r2SCAN+rVV10, with independent particles gives MgIn2Bi [P4/mmm] a film k at 193 nm of 1.89 and a refractive index n of the film at 193 nm of 0.23.

Boltzmann equation in r2SCAN gives wolframite-type gallium tantalate (temperature: 300) an average lattice thermal conductivity at 300 K from the Boltzmann transport equation with r2SCAN of 9.57 W/(m·K), a κ_lat along the lowest-conductivity axis (T = 300 K, BTE, r²SCAN) of 6.82 W/(m·K), a κ_ph anisotropy ratio (max/min, 300 K, r2SCAN-BTE) of 1.74, a mean phonon Γ/ω (r2SCAN, 300 K) of 1.8 % and an off-diagonal share of κ_lat at 300 K with the r2SCAN meta-GGA of 4.86 %.

vdW-DF-cx gives Ba2N [R-3m] a heat of formation of -0.6 eV/atom.

Boltzmann equation in PET-OMat, on a structure that the potential relaxed and DFT didn't predicts that CaLa2CoO6 [P21/c] (temperature: 300) (remark: without scattering by spins) has an average phonon thermal conductivity at 300 K from Boltzmann transport with an ML potential of 2.63 W/(m·K), a κ_ph at 300 K along the most thermally conductive direction, from the BTE using a machine learning potential (MLP) of 2.93 W/(m·K), a smallest eigenvalue of κ_lat (ML potential, phonon BTE, T = 300 K) of 2.45 W/(m·K), a highest-to-lowest directional ratio of lattice thermal conductivity κ_l at 300 K obtained by solving the BTE with a machine learning potential (MLP) of 1.20, a directionally averaged lattice thermal conductivity κ_L of the isotopically pure crystal at 300 K from the phonon BTE with an ML potential of 2.63 W/(m·K) and a κ_ph(300 K) along a from Boltzmann transport with a machine-learned force field of 2.91 W/(m·K).

As measured, TiO2 (P42/mnm) has a highest zone-centre phonon of 826 cm⁻¹ (rutile, single crystal, B2g mode). r²SCAN gives rutile titania [P42/mnm] (remark: without LO-TO splitting) a highest optical phonon frequency at Γ of 812 cm^-1.

r²SCAN gives CaMn3Al9 [C2/m] a G of 66 GPa and a Young's modulus E of 156 GPa.

r²SCAN predicts that ZrGeO4 [I41/a] has a proportion of the positive part of the thermal expansion coefficient α at 300 K cancelled by phonons with Grüneisen parameter γ < 0, from the r2SCAN functional of 2 %, a mean linear thermal expansion coefficient at 300 K within the full quasi-harmonic approximation (r2SCAN) of 4.9 ×10⁻⁶ K⁻¹, a highest linear thermal expansivity over all directions at 300 K from r2SCAN of 7.4 ×10⁻⁶ K⁻¹, a lowest linear thermal expansion coefficient in any direction at 300 K (r2SCAN) of 3.5 ×10⁻⁶ K⁻¹, a minimum axial CTE at 300 K (r2SCAN) of 3.5 ×10⁻⁶ K⁻¹ and a spread of the three axial thermal expansion coefficients at 300 K (r2SCAN) of 3.85 ×10⁻⁶ K⁻¹.

r²SCAN gives Zr6C2N(10-1) [C2/m] a WF of 3.6 eV.

r2SCAN+rVV10 gives CaBi2(131) [Cmcm] a WF of 4.0 eV.

r²SCAN gives PrAgZn [Imm2] a heat of formation of -0.3 eV/atom.

r2SCAN0 gives potassium lutetium double phosphate [P-3] an optical dielectric constant of 2.47, a lowest optical phonon frequency at Γ of 14 cm^-1 and a highest zone-centre vibrational frequency including the LO shift of 1218 cm^-1.

QSGW predicts that CdGaSbTe [R3m] has an E_g^dir (QSGW) of 0.82 eV.

HSE predicts that BeCdGe2P4 [I-4] has a lattice thermal conductivity (LTC) along the highest-LTC direction, HSE06-BTE, 300 K of 22.62 W/(m·K).

In the lab, ScCrO3 (Pnma) shows an ordered moment of 2.7 μB (for Cr, 1.5 K, neutron powder diffraction). r2SCAN+U gives scandium chromite [Pnma] a largest local moment of 2.36 μB, a magnetisation μ_0M of 0.00 T and a min(E_non-FM) − E_FM of -14 meV per magnetic atom.

r2SCAN+rVV10 gives ordered Mg0.5Zn0.5Ag [Fm-3m] a G of 30 GPa and a Young's modulus E of 81 GPa.

Experimentally, SrGeO3 (cubic perovskite, Pm-3m) has a smallest direct gap of 3.5 eV. Experimentally, SrGeO3 (triclinic, P-1) has a density of 4.47 g/cm³ (direct density measurement). r2SCANh predicts that alpha-strontium germanate has a computed minimum direct band gap of 5.12 eV, a density of 4.35 g/cc and an energy above the convex hull of competing phases of -36 meV per atom.

r²SCAN gives NaSc3Se4 [R-3m] a net magnetic moment μ of 0.0 μ_B/atom.

Eliashberg theory (on r2SCAN's linear response, with PBEsol's spin-orbit correction) gives Hf3ZrC2 [R-3m] a Sommerfeld constant from r2SCAN with any spin-orbit coupling correction included of 11.52 mJ/(mol K²), an anisotropic Eliashberg T_c (r2SCAN, with any spin-orbit correction) of 0.6 K, an electron-phonon mass enhancement parameter λ of 0.43, a superconducting critical temperature T_c (isotropic Migdal–Eliashberg, r2SCAN, with any spin–orbit coupling correction) of 0.5 K, a clean-limit λ_L (r2SCAN, SOC-corrected where applicable) of 67 nm and a ξ_0 (clean limit, r2SCAN + any SOC correction) of 690 nm.

Experimentally, InP (F-43m) has a surface energy of 0.86 J/m² (single crystal, (110) face, indentation bend fracture). r²SCAN predicts that the (21-30) surface of wurtzite InP [P63mc] has a surface formation energy of 0.7 J/m².

r2SCAN+rVV10 gives La2InTe(010) [Cmcm] a surface formation energy of 0.6 J/m².

HSE06, with r2SCAN's spin-orbit correction predicts that zincospiroffite (Zn2Te3O8) has a computed energy gap of the photodiode's absorbing layer of 4.80 eV.

phonons at Γ and the response to a field (r2SCAN) gives Ag2Ga2SeS3 [C2] (temperature: 600, bands: hse06, carriers: holes, doping: 19) a zero-frequency dielectric constant ε(0) given to AMSET of 9.5 and an effective polar optical phonon energy ħω_po of 32 meV.

r²SCAN gives the (001) surface of TiW2Ge6 [C222] a surface formation energy of 1.4 J/m².

r2SCAN+rVV10 predicts that Mg2ZnTe3(010) [Cc] has a surface formation energy of 0.4 J/m².

r2SCAN+rVV10 predicts that NbRh8 [I4/mmm] has a compression modulus of 283 GPa.

G0W0@r2SCAN gives Mg2PdIn [F-43m] a G0W0 quasiparticle lifetime of electrons 2 eV above the Fermi level of 17.6 fs, a mean free path for inelastic scattering of 2 eV electrons at the G0W0 level of 17.0 nm, a mean free path for inelastic scattering of 5 eV electrons at the G0W0 level of 3.12 nm, a τ_h at 2 eV (G₀W₀) of 11.6 fs and a hot-hole inelastic mean free path λ_h at 2 eV from one-shot GW of 7.6 nm.

r²SCAN predicts that Ho3TlN [Pm-3m] has a transparency bandwidth above the lowest plasmon energy of 0.25 eV, a bandwidth of hyperbolic dispersion of 0.00 eV, a CIE 1976 a,b chroma of 7, a lightness in CIE L*a*b* colour space of 79, a color coordinate a* of 2 and a CIELAB b* of 7.

r²SCAN gives AuInSe2 [Cc] an optical dielectric constant calculated with r2SCAN of 7.34.

r²SCAN gives Ca2Si3 [Cmcm] an rms Fermi velocity of 5.11 10⁵ m/s, a plasma frequency ω_p along a of 2.46 eV, a plasma energy along the b direction of 1.97 eV and a c-axis plasma energy ħω_p of 5.38 eV.

r²SCAN gives Ba2Cu3Sn5(010) [Ibam] a WF of 3.8 eV.

Meep, on r2SCAN with the gap of HSE06 predicts that CaTe3O8 [C2/c] has a flat-lens zone efficiency at λ = 365 nm of 76.9 %.

r2SCAN+U gives CaCrO3 [Pnma] a heat of formation of -2.6 eV/atom.